Simulation summary

GGA-PBE predicts that orthorhombic O6SnTi2 in No. 21 (in the Ti2GeO6 lattice) (remark: without LO-TO splitting) has a maximum zone-center phonon frequency (no LO-TO splitting) of 1020 1/cm. GGA-PBEsol gives tetragonal KLiTe in No. 129 (under biaxial strain of +3% in the (001) plane, other dimensions fixed) (remark: without LO-TO splitting) a maximum zone-center phonon frequency (no LO-TO splitting) of 314 1/cm. PET-OMAD-S (machine-learned potential) predicts that B2 RuZr in No. 221 (20 GPa) (remark: without LO-TO splitting) has a maximum zone-center phonon frequency (no LO-TO splitting) of 225 1/cm. PET-OMat-S (machine-learned potential) predicts that Cr2PAs in P-6m2 (remark: without LO-TO splitting) has a maximum zone-center phonon frequency (no LO-TO splitting) of 299 1/cm. PET-OMat-S (machine-learned potential) gives tetragonal BaO6Sc2Zr in No. 123 (remark: without LO-TO splitting) a maximum zone-center phonon frequency (no LO-TO splitting) of 806 1/cm. MACE-MPA-0 (machine-learned potential) gives rock-salt yttrium monoselenide in No. 225 ((001) plane strained biaxially by -2%) (remark: without LO-TO splitting) a maximum zone-center phonon frequency (no LO-TO splitting) of 195 1/cm. rVV10 predicts that hexagonal BN2Sb in No. 187 (remark: without LO-TO splitting) has a maximum zone-center phonon frequency (no LO-TO splitting) of 690 1/cm. Measurements on unstrained CoSi (P213) find a highest zone-centre phonon of 420 cm⁻¹ (single crystal, infrared reflectivity). GFN1-xTB (tight binding) gives B20 CoSi in P213 (+2.4% biaxial strain in the (001) plane) (remark: without LO-TO splitting) a maximum zone-center phonon frequency (no LO-TO splitting) of 402 1/cm. PBE+D3 gives trigonal Hg3STe2 in No. 156 (uniaxially strained by -0.75% along [0001]) (remark: without LO-TO splitting) a maximum zone-center phonon frequency (no LO-TO splitting) of 235 1/cm. EAM (force field) predicts that ruthenium (under biaxial strain of -2.4% in the (10-10) plane, other dimensions fixed) (remark: without LO-TO splitting) has a maximum zone-center phonon frequency (no LO-TO splitting) of 291 1/cm. GFN1-xTB (tight binding) predicts that Ge3Si5 in P3m1 (-1.5% biaxial strain in the (0001) plane) (remark: without LO-TO splitting) has a maximum zone-center phonon frequency (no LO-TO splitting) of 460 1/cm. MACE-MPA-0 (machine-learned potential) predicts that orthorhombic CuNi4Y in No. 65 (remark: without LO-TO splitting) has a maximum zone-center phonon frequency (no LO-TO splitting) of 289 1/cm.